formula  symmetry  measured  method  result
CuHfNS  P4/nmm  -  HSE06  calculated E_gap 1.85 eV
NbMg₂N₃  Cc, no. 9  -  r²SCAN  net spin moment 0.00 μB per atom
Rb2KLuF6  Fm-3m  -  r²SCAN  theoretical density 4.20 g/cc; decomposition energy ΔE_d (compound minus competing phases) 25 meV atom⁻¹; cohesive energy per atom 4.73 eV/atom
rhombohedral perovskite lanthanum manganese oxide  -  LaMnO3 (Jahn-Teller distorted perovskite, Pnma): band gap 1.5 eV (single crystal, reflectance with Kramers-Kronig analysis)  PBE  calculated E_gap 0.00 eV